Computed values

ordered AlTe$_{0.5}$Se$_{0.5}$ in No. 160; PBE+D3(BJ); elastic stiffness constant C$_{33}$: 34.01 GPa; elastic stiffness constant C$_{44}$: 9.86 GPa; hole effective mass (harmonic mean over directions): 0.339 m_e
Sr$_{2}$HfFeO$_{6}$ in No. 225, -1.6% biaxial strain parallel to (001); AM05; electronic density of states near the Fermi level (within about 0.2 eV): 0.358 states/eV per atom; spin polarization ratio near the Fermi energy: -99.97 %; maximum spin magnetic moment on a single atom: 1.684 Bohr magnetons
Mg$_{2}$AsCl in No. 156; PBE (remark: doubtful); hole effective mass (harmonic mean over directions): 0.295 m_e
aluminum tantalate (AlTaO$_{4}$) in No. 1, Cm-type order, 62% pairs of dissimilar atoms; PBE (remark: doubtful: it includes the strain energy of another functional's geometry); E − E(Cmc21 ordering): -60.51 meV per atom
ordered InSe0.125S0.125Te0.75 in Cmm2; LDA; calculated bandgap energy: 0.00 eV
Cd3Hg2S2Te3 in Cm, -3% biaxial strain in the (001) plane; PBE+D3(BJ); calculated bandgap energy: 0.00 eV
wurtzite boron phosphide in No. 186; optB88-vdW; bulk modulus B$_{0}$: 159 GPa [experimental value: BP (F-43m): bulk modulus = 172 GPa]
Ta$_{5}$Ge$_{3}$ in No. 140, +0.5% biaxial strain parallel to (001); r2SCAN; calculated bandgap energy: 0.00 eV [experimental value: unstrained Ta5Ge3 (α, I4/mcm): band gap = 0 eV (metallic, no gap)]
MoSiC2 in P-4m2; PBE; enthalpy of formation: 0.40 eV per atom
Nb2O5 in Cmmm; SevenNet-0 (machine-learned potential); enthalpy of formation: -2.55 eV per atom [experimental value: Nb2O5 (phase not stated): formation enthalpy = -454 kcal/mol (298 K)]
KBa$_{4}$Bi$_{3}$O in No. 140; PBE; VRH shear modulus G: 15.11 GPa; Hill-averaged Young's modulus: 37.12 GPa; elastic stiffness constant C$_{11}$: 42.77 GPa; elastic stiffness constant C$_{12}$: 9.99 GPa; elastic stiffness constant C$_{13}$: 14.28 GPa
Li$_{4}$CoZnIn$_{2}$ in No. 160; PBE; electronic density of states near the Fermi level (within about 0.2 eV): 0.448 states/eV per atom
ordered Cs$_{0.5}$Rb$_{0.5}$ in No. 123, -3.6% biaxial strain parallel to (001); optB86b-vdW; average volume per atom: 95.0 Å³ per atom
SrPd$_{2}$As$_{2}$ in No. 129; PET-OMat-S (machine-learned potential); average volume per atom: 20.5 Å³ per atom
NaCr$_{2}$NbO$_{6}$ in No. 146; PBE+U; average volume per atom: 11.3 Å³ per atom
MgSnBi2 intermetallic in R3m, No. 160; r2SCAN; enthalpy of formation: -0.03 eV per atom
BaSb$_{2}$ in No. 12; PBEsol; calculated bandgap energy: 0.00 eV
LiCuIn$_{2}$ in No. 216; LDA (remark: doubtful: it includes the strain energy of another functional's geometry); enthalpy of formation: -0.04 eV per atom
Zn$_{3}$SiO$_{5}$ in No. 129, +1% (001) biaxial strain, out-of-plane dimension fixed; PET-OMAD-S (machine-learned potential); strain-induced change in total energy: 2.197 meV per atom; average in-plane stress (tensile positive): 3.275 GPa
LaGa$_{2}$N$_{3}$ in No. 164; PBEsol; average volume per atom: 12.0 Å³ per atom
Zr2Mo2InTe8 in Imm2, +1% biaxial strain in the (001) plane; PBEsol; electronic density of states near the Fermi level (within about 0.4 eV): 0.373 states/eV per atom; maximum spin magnetic moment on a single atom: 0.000 Bohr magnetons
TaTiO$_{4}$ in No. 65; LDA; enthalpy of formation: -3.42 eV per atom
PdAu in No. 166, -1% biaxial strain parallel to (0001); PET-MAD-S 1.6 (machine-learned potential); strain-induced change in total energy: 1.747 meV per atom; average in-plane stress (tensile positive): -1.759 GPa
InGaPSb in No. 160, -1.5% biaxial strain parallel to (0001); PBEsol; a-axis lattice constant: 4.165 Å; unit-cell parameter c: 42.21 Å; mass density: 5.299 g/cm^3; average nearest-neighbor distance ⟨d$_{NN}$⟩: 2.505 Å; shortest bond length from P to its first coordination sphere: 2.357 Å; longest P bond length in the first coordination shell: 2.552 Å
Cs4BiTaCl12 in P-3m1; MACE-MPA-0 (machine-learned potential); enthalpy of formation: -1.75 eV per atom
AuAlSe$_{2}$, sheet; LDA (remark: doubtful); conduction band minimum below the vacuum level: 4.43 eV
Ga$_{2}$SbF in No. 187; r2SCAN+rVV10; electronic density of states near the Fermi level (within about 0.2 eV): 0.192 states/eV per atom
Co$_{3}$Pd in No. 44, FM ordering; LAK; calculated bandgap energy: 0.00 eV
K2TaSbO6 in P4/mmm; PBEsol; average electron effective mass: 0.24 m_e
LiAuI$_{4}$ in No. 14, +0.5% biaxial strain parallel to (001); HSE06@PBE; calculated bandgap energy: 0.95 eV
graphite (carbon) in No. 194, +3% biaxial strain parallel to (0001); rVV10 (remark: doubtful); lowest zone-centre optic mode frequency (negative when imaginary): -47.38 1/cm
Al$_{2}$B$_{2}$N$_{3}$Sb in No. 187; r2SCAN+rVV10 (remark: doubtful: two programs disagree under rev-vdW-DF2); unit-cell parameter c: 9.507 Å